Simulation summary

With r2SCAN+U, we obtain for Bi2ZnMnO6 (No. 146) a volume of 12.1 Å³/atom. Calculations on NaNiFeF6 (No. 163) with r2SCAN+U yield a volume of 12.6 Å³/atom. With r2SCAN+rVV10, we obtain for Na2TlSb (No. 225) a volume of 26.2 Å³/atom. Calculations on Cu8O7 (I-4m2) with r2SCAN+U yield a volume of 11.2 Å³/atom. With DFT (r2SCAN), we obtain for K3Al(PO4)2 (No. 12) a volume of 12.8 Å³/atom. With DFT (r2SCAN), we obtain for Pu(BF4)3 (No. 176) a volume of 12.8 Å³/atom. Calculations on InICl2 (C2/m) with r2SCAN+rVV10 yield a volume of 30.7 Å³/atom. Calculations on K2Pb3Cl8 (C2/m) with r2SCAN+rVV10 yield a volume of 34.1 Å³/atom. With r2SCAN+rVV10, we obtain for Hf3Te4S2 (No. 156) a volume of 27.9 Å³/atom. Calculations on BaNi(SeO3)2 (No. 62) with r2SCAN+U yield a volume of 14.8 Å³/atom. Calculations on YScNiIr (F-43m) with DFT (r2SCAN) yield a volume of 17.9 Å³/atom. Calculations on CoOF3 (No. 12) with r2SCAN+U+rVV10 yield a volume of 11.7 Å³/atom. With r2SCAN+rVV10, we obtain for YAgPo2 (No. 113) a volume of 31.2 Å³/atom. With DFT (r2SCAN), we obtain for Zr3Al (I4/mmm) a volume of 21.2 Å³/atom. Measurements on Zr3Al (Pm-3m) find a volume of 21.18 Å³/atom (diffraction). With DFT (r2SCAN), we obtain for Yb(SeO3)F (P-1) a volume of 15.6 Å³/atom. With DFT (r2SCAN), we obtain for Ba4CuRe2O12 (No. 12) a volume of 13.8 Å³/atom.